MnGe in P213 (+1.5% biaxial strain in the (001) plane, other dimensions held) was studied in DFT (PBEsol), where its electronic density of states near the Fermi level (within about 0.2 eV) equals 0.538 states/eV per atom, its spin polarisation in the vicinity of the Fermi level equals -9.95 %, its maximum spin magnetic moment on a single atom equals 2.094 μ_B, its ΔE vs. the undeformed cell equals 5.415 meV per atom and its average in-plane stress (tensile positive) equals 5.040 GPa. In the lab, unstrained MnGe (B20 cubic, P213) shows an ordered moment of 1.83 μB (for Mn, 10 K, neutron powder diffraction).

Within DFT (PBE), alpha-AlPO4 (+2% (0001) biaxial strain) (remark: doubtful) is found to have a m_h* (harmonic average over directions) of 3.865 m_e.

Bi2Te3-type In2Te3 in R-3m (+2.4% biaxial strain in the (0001) plane) was studied in PBE+D3(BJ), where its cell volume per atom equals 31 Å³ per atom. When unstrained In2Te3 (F-43m) is measured, the volume is 35.18 Å³/atom (diffraction).

YAs3O8 in Cm was studied in DFT (PBEsol), where its ΔH_f equals -1.7 eV atom⁻¹.